DFT results

compound, space group, system, functional, remark, result, measured
(001) ScGe2 surface, #63, ScGe2 termination above ScGe2, r²SCAN, -, specific surface energy 1.24 J/m2, -
In2SnTe, I-42d, "(001) surface, ending in half a plane of In over SnTe, from the bulk band edges", HSE06, -, electron affinity 4.16 eV, -
Sr6YAl(BO3)6, R-3, "Be on B's site, in the growth that favours it most", r2SCAN with HSE06 band edges, -, energy of formation for net charge +1 with the electron chemical potential at the VBM 1.05 eV; energy of formation for net charge 0 with the electron chemical potential at the VBM 2.16 eV; energy of formation for net charge -1 with the electron chemical potential at the VBM 3.56 eV, -
LaV0.625Ti0.375O3, #14, randomly mixed alloy, r2SCAN+U, -, alloy formation energy relative to the end members -11.8 meV atom⁻¹; interaction parameter Ω -0.252 eV per shared site; density 6.37 g/cm^3; (V − V_Vegard)/V_Vegard 0.2 %, -
stannite Cu2CdSiTe4, I-42m, Te vacancy, HSE06, -, (0/1-) thermodynamic transition level above the valence band edge 1.00 eV; (0/1-) thermodynamic transition level below the conduction band edge 0.29 eV; (1-/2-) thermodynamic transition level above the valence band edge 1.07 eV; (1-/2-) thermodynamic transition level below the conduction band edge 0.22 eV, -
Y2NiIr4Si3, P-4m2, "(100) surface, ending in YNiIr2Si over YIr2Si2", r²SCAN, -, vacuum work function 4.20 eV, -
SrNiRuO6, C2, "(11-1) surface, ending in 0.5 O (out of 2 O) over 2 O and Ni", r2SCAN+U, -, vacuum work function 5.64 eV, -
EuCuO2, R-3m, -, r²SCAN, -, volume 16.4 A^3/atom, volume = 16.23 Å³/atom (diffraction)
Ba2AsSe3Br, Pnma, interstitial H, r2SCAN+rVV10 with HSE06 band edges, -, (1+/0) thermodynamic transition level above the valence band edge 1.24 eV; (1+/0) thermodynamic transition level below the conduction band edge 1.35 eV; (0/1-) thermodynamic transition level above the valence band edge 1.34 eV; (0/1-) thermodynamic transition level below the conduction band edge 1.26 eV, -
Y6C2PSe3, C2/m, "(20-1) surface, ending in half a plane of Se over 2 Y", r²SCAN, -, vacuum work function 4.85 eV, -
SrBiO2Br, #63, "Bi_Sr center, in the growth limit that most favours this defect", r2SCAN with HSE06 band edges, further charges may be stable, energy of formation for net charge +1 with the electron chemical potential at the VBM -2.54 eV, -
α-BeCl2, -, S_Cl center, HSE06, -, (1+/0) thermodynamic transition level above the valence band edge 1.53 eV; (1+/0) thermodynamic transition level below the conduction band edge 6.32 eV; (0/1-) thermodynamic transition level above the valence band edge 3.57 eV; (0/1-) thermodynamic transition level below the conduction band edge 4.28 eV, -